## Cu2PtNiSr4P4 (Imm2)
LDA results
remark: doubtful
DOS near E_F (about ±0.4 eV): 0.339 states/eV per atom

## PbSnSi2O8 (Cmm2)
r²SCAN results
remark: doubtful: two programs disagree under PBEsol
Tr(κ_L)/3 at 300 K: 7.748 W/(m·K)
orientation-averaged phonon thermal conductivity at 300 K for isotopically pure material: 7.800 W/(m·K)

## CuAu7 (Fm-3m)
PBEsol results
K_0: 172 GPa

## Ga2ZnMgSr (I-4m2), biaxial ε_∥ = -0.75%, (110) plane
mBEEF results
DOS near E_F (about ±0.2 eV): 0.395 states/eV per atom
strain-induced change in total energy: -1.386 meV per atom
mean in-plane normal stress in the tension-positive convention: -1.141 GPa

## RhVSb (F-43m), under an applied pressure of 2.5 GPa
TASK results
DOS near E_F (about ±0.2 eV): 0.898 states/eV per atom
average Fermi velocity: 2.249 10⁵ m/s
spin polarization around the Fermi energy: 71.62 %
largest local magnetic moment (spin contribution): 1.839 μ_B

## InAuCo (Imma)
OFR2 results
volume per atom: 17.8 A^3/atom

## Hf2Se4Br3Cl (P1)
rVV10 results
K_0: 26 GPa

## hexagonal Sb2Te (P-3m1), +1% biaxial strain in the (0001) plane
r2SCAN+D3(BJ) results
remark: without LO-TO splitting
highest Γ-point phonon frequency: 172 cm-1
observed: Sb2Te (P-3m1): highest zone-centre phonon 162 cm⁻¹ (film, Raman at room temperature)

## BaAu2GaGe (I-4m2)
MS-PBEl results
volume per atom: 23.0 A^3/atom

## SnGaAu2Sr (Imm2)
HSE06 results
remark: without LO-TO splitting
highest Γ-point phonon frequency: 208 cm-1

## Zr2Si3C5 (I-4m2), lattice parameters set to Ti2Si3C5 values
r²SCAN results
average nearest-neighbour interatomic distance: 1.923 Å
mean bond length between the Zr site and its 4 nearest neighbours: 2.091 Å

## Sn2Ge3C (P3m1), +2.4% (10-10) biaxial strain, out-of-plane dimension fixed
LAK results
computed energy band gap: 0.00 eV